| Crystal | Symmetry | System | Functional | Remark | Result | experiment |
|---|---|---|---|---|---|---|
| AlB2-type YB2 | P6/mmm | Pb substituting for Y (Pb(Y)), 1 in every 8 substituted | r²SCAN | - | a-axis length 3.260 Å; c-axis lattice parameter 3.970 Å; mean distance between the dopant and its 12 nearest neighbours 2.817 Å; volume change per atom 0.318 % | - |
| Ta5AlSi2 | I4/mcm | - | r²SCAN | - | a-axis length 6.597 Å; c-axis lattice parameter 11.91 Å | - |
| ThOsSi3 | I4mm | Ge substituting for Si (Ge(Si)) (5-fold site), dopant: Ge, 6.67% | r²SCAN | - | a-axis length 4.251 Å; c-axis lattice parameter 9.970 Å; mean distance between the dopant and its 5 nearest neighbours 2.646 Å; volume change per atom 0.612 % | - |
| TiNbMo5 | Fmm2 | Cr substituting for Mo (Cr(Mo)) (site 4 of 5), dopant: Cr, 10% | r²SCAN | - | a-axis length 3.151 Å; unit-cell parameter b 4.500 Å; c-axis lattice parameter 31.15 Å; mean distance between the dopant and its 8 nearest neighbours 2.682 Å; volume change per atom -1.768 % | - |
| ordered HfS0.75Se0.75Te0.5 | Cm | P substituting for Se (P(Se)) (site 2 of 3), 1 in every 6 substituted | r²SCAN+D3(BJ) | - | a-axis length 26.13 Å; unit-cell parameter b 3.717 Å; c-axis lattice parameter 6.485 Å; mean distance between the dopant and its 3 nearest neighbours 2.507 Å; volume change per atom -0.871 % | - |
| Nb8Al | Fmmm | Zr substituting for Nb (Zr(Nb)) (next to 2 Al and 12 Nb), dopant: Zr, 3.12% | r²SCAN | - | a-axis length 4.647 Å; unit-cell parameter b 9.801 Å; c-axis lattice parameter 14.17 Å; mean distance between the dopant and its 14 nearest neighbours 3.094 Å; volume change per atom 0.668 % | - |
| NbOI3 | C2 | - | r²SCAN+rVV10 | - | a-axis length 14.59 Å; unit-cell parameter b 3.928 Å; c-axis lattice parameter 12.61 Å | a = 14.624, b = 3.991, c = 12.602 Å (X-ray diffraction, on the paper's own axes) |
| wolframite InNbO4 | - | Pd substituting for In (Pd(In)), 1 in every 4 substituted | HSE06 | - | a-axis length 4.812 Å; unit-cell parameter b 5.787 Å; c-axis lattice parameter 5.112 Å; mean distance between the dopant and its 6 nearest neighbours 2.104 Å; volume change per atom -1.269 % | - |
| HfGeO4 | P-421m | - | HSE06 | - | a-axis length 4.618 Å; c-axis lattice parameter 6.131 Å; D_calc 8.006 g/cm^3; average nearest-neighbour interatomic distance 1.925 Å; shortest nearest-neighbor distance 1.888 Å | - |
| beta-GaSe | P63/mmc | - | r²SCAN+D3(BJ) | - | a-axis length 3.755 Å; c-axis lattice parameter 16.04 Å | a = 3.755 Å (β (GaS type), β assignment uncertain) |
| Zr4NbC4 | I4/m | Hf substituting for Zr (Hf(Zr)), 1 in every 16 substituted | r²SCAN | - | a-axis length 7.328 Å; c-axis lattice parameter 4.716 Å; mean distance between the dopant and its 5 nearest neighbours 2.314 Å; volume change per atom -0.241 % | - |
| rhombohedral BaTiO3 | - | Si substituting for O (Si(O)), 1 in every 21 substituted | HSE06 | - | a-axis length 5.818 Å; c-axis lattice parameter 7.145 Å; mean distance between the dopant and its 2 nearest neighbours 2.428 Å; volume change per atom 6.729 % | - |
| Mn4CrO8 | C2/m | - | r²SCAN | not the ground state | a-axis length 10.26 Å; unit-cell parameter b 5.732 Å; c-axis lattice parameter 6.040 Å | - |
| Ca2Rh4Sn3Sb | P-4m2 | - | r²SCAN | - | a-axis length 4.486 Å; c-axis lattice parameter 10.61 Å | - |
| CaZr2TeO8 | Cmmm | P substituting for O (next to 1 Ca, 1 O and 2 Zr), 6.25% P | r²SCAN | - | a-axis length 6.698 Å; unit-cell parameter b 6.863 Å; c-axis lattice parameter 6.806 Å; mean distance between the dopant and its 4 nearest neighbours 2.775 Å; volume change per atom 1.548 % | - |
| Zr3Ti4N7 | R-3m | vanadium substituting for Zr (site 2 of 2), dopant: V, 11.1% | r²SCAN | - | a-axis length 3.095 Å; c-axis lattice parameter 53.06 Å; mean distance between the dopant and its 6 nearest neighbours 2.199 Å; volume change per atom -1.062 % | - |